First-principles data

With HSE06 hybrid DFT, we obtain for hexagonal Ir2Si3 (P63/mmc) (remark: without LO-TO splitting) a maximum zone-center phonon frequency (no LO-TO splitting) of 392 cm⁻¹.
Calculations on trigonal Ga3AsBi2 (P3m1) (using the Ga3AsSb2 cell parameters) with HSE06 hybrid DFT yield a calculated VBM–CBM gap of 0.00 eV.
With N12, we obtain for monoclinic Li3H3As2 (Pm) a hole effective mass (harmonic mean over directions) of 0.582 m₀.
Calculations on cubic SrYAl4 (F-43m) (-0.5% (110) biaxial strain) with r2SCAN meta-GGA yield an atomic volume of 21.5 A^3/atom.
With r2SCAN meta-GGA, we obtain for orthorhombic Ir3PtAl4 (Pmmm) an atomic volume of 13.7 A^3/atom.
With r2SCAN meta-GGA, we obtain for monoclinic MgZn4Se3Te2 (Cm) (+2% biaxial (001) strain at constant perpendicular cell length) a mean nearest-neighbour distance of 2.532 Å, a shortest bond length from Zn to its first coordination sphere of 2.477 Å and a d_max from Zn to its first coordination shell of 2.696 Å.
With r2SCAN+rVV10, we obtain for tetragonal AgNi2AlO4 (I-42m) a net magnetic moment μ of 0.50 Bohr magnetons per atom.
With r2SCAN meta-GGA, we obtain for monoclinic Li2AlIrO4 (P2/m) (-2% (100) biaxial strain) an atomic volume of 8.7 A^3/atom.
Calculations on tetragonal AgAuAl2S4 (I-4) with TM (remark: doubtful: the cell and its end members may not have kept one structure) yield an energy relative to the composition-weighted average of AgAlS2 and AuAlS2 in their I-42d forms of -0.544 meV per atom.
Calculations on tetragonal AgGa2AsS2 (I-4m2) with HSE06 hybrid DFT yield an atomic volume of 22.3 A^3/atom.
With PBEsol+SOC, we obtain for cubic TiGe (P213) (using the CrGe cell parameters) a N(E) within ~0.2 eV of E_F of 0.762 states/eV per atom.
Calculations on rhombohedral In2Ga2AlN5 (R3m) with HLE16 yield an electron band mass of 0.17 m₀.
Calculations on ZnBiCl (Cmcm) with r2SCAN+D3(BJ) yield a lowest q = 0 optical phonon frequency ν_opt (minus sign if imaginary) of 20.27 cm⁻¹.
Calculations on ZrPtGe (P21/m) with DFT (PBEsol) yield a mass per unit volume of 11.57 g/cm3, a mean nearest-neighbour distance of 2.589 Å, a unit-cell parameter a of 4.238 Å, a b lattice parameter of 3.806 Å, a unit-cell edge length c of 6.534 Å and an angle between the a and c axes of the conventional cell of 102.3 degrees.
With r2SCAN meta-GGA, we obtain for rhombohedral ordered Sc0.5Al0.5N (R-3m) (-1.6% uniaxial strain parallel to [11-20]) an atomic volume of 9.8 A^3/atom.
With DFT (PBEsol), we obtain for cubic LiNi2Sb (Fm-3m) an atomic volume of 12.9 A^3/atom.
Calculations on Ir3Pd (R-3m) with WC yield a calculated VBM–CBM gap of 0.00 eV.
With SG4, we obtain for hexagonal tantalum arsenide (P-62m) (remark: without LO-TO splitting) a maximum zone-center phonon frequency (no LO-TO splitting) of 281 cm⁻¹. In experiments on TaAs (non-centrosymmetric body-centred tetragonal, I41md), the highest zone-centre phonon is 260.9 cm⁻¹ (single crystal, 300 K, polarized Raman scattering).
Calculations on In2GaAsP2 (I-4m2) with r2SCAN-L yield a calculated minimum direct band gap of 0.624 eV.
Calculations on rhombohedral Ba2Li3Ge (R-3m) with WC yield a N(E) within ~0.2 eV of E_F of 1.017 states/eV per atom.
Calculations on L12 Cu3Pt with r2SCAN meta-GGA yield a N(E) within ~0.4 eV of E_F of 0.436 states/eV per atom and a max. Γ phonon freq. (computed cell) of 248.6 cm⁻¹.
With HSE06 hybrid DFT, we obtain for monoclinic Sc6As2PSe3 (C2/m) (remark: without LO-TO splitting) a maximum zone-center phonon frequency (no LO-TO splitting) of 318 cm⁻¹.
With r2SCAN meta-GGA, we obtain for cubic LaNi4Ag (F-43m) an incompressibility of 133 GPa.
Calculations on trigonal MgSnSeO6 (P312) with r2SCAN+D3(BJ) (remark: doubtful) yield a hole effective mass (harmonic mean over directions) of 3.853 m₀.